Calculated properties

According to PBEsol, a (10-10)-oriented film of CoPd (~9 Å thick ({211} of the parent cubic lattice), outermost Pd replaced by Cu) has a calculated bandgap of 0.0 eV.
According to r2SCAN, the (110) surface of In6PSb5 (space group C2/m) (7.9 Å film) has a calculated bandgap of 0.5 eV.
According to MS-B86bl, a substitutional P impurity at the Ge site in Si<sub>2</sub>GeSn (space group Ama2) (substitution level 1/8) (remark: doubtful: it includes the strain energy of another functional's geometry) has a substitutional energy of 0.5 eV.
According to r2SCAN+rVV10, a substitutional Al impurity at the Ge site in Cs<sub>2</sub>GeF<sub>2</sub>Cl<sub>4</sub> (space group I4/mmm) (substitution level 1/4) (remark: doubtful) has a cell spin magnetic moment of 0.500 μB and a largest atomic spin magnetic moment of 0.053 μB.
According to r2SCAN, Ag<sub>2</sub>HgSnS<sub>2</sub>Se<sub>2</sub> (space group Fmm2) has an a of 8.228 Å, a cell parameter along the b axis of 8.461 Å and a length of lattice vector c of 12.13 Å.
In the lab, MgO2 (Pa-3) shows an optical gap of 4.41 eV (nanostructure, UV-Vis absorption). At the PBEsol+D3(BJ) level, a substitutional Be impurity at the O site in pyrite-type MgO<sub>2</sub> (12.5% Be doping) shows a calculated largest energy gap near the Fermi level of 2.197 eV and a calculated E<sub>LUMO</sub> − E<sub>HOMO</sub> of 2.197 eV.
According to PBEsol, a neutral Zr interstitial in Zr3NO (space group R-3) (30-atom cell, from the pure elements) has an E<sub>f</sub> of 5.2 eV.
According to HSE12, Sc<sub>2</sub>HfP<sub>2</sub> (space group P4/mbm) has a calculated bandgap of 0.0 eV.
According to HSE06, Mg<sub>2</sub>PtPd<sub>3</sub> (space group Cmmm) has a density of states within about 0.4 eV of the Fermi energy of 0.311 states/eV per atom.
According to rev-vdW-DF2, HfZr<sub>3</sub>Sn<sub>2</sub>S<sub>4</sub>Se<sub>8</sub> (space group Cm) has a mixing energy relative to Hf<sub>2</sub>SnS<sub>2</sub>Se<sub>4</sub> and Zr<sub>2</sub>SnS<sub>2</sub>Se<sub>4</sub> in the P3m1 structure of 1.052 meV per atom.
At the vdW-DF level, Sn<sub>2</sub>Cd<sub>3</sub>SeTe<sub>4</sub> (space group I4/mmm) shows a calculated bandgap of 0.0 eV.
According to r2SCAN, Sr<sub>5</sub>N<sub>2</sub>S<sub>2</sub> (space group C2/m) has a mean interatomic distance between sulfur and its 7 nearest neighbouring atoms of 3.078 Å.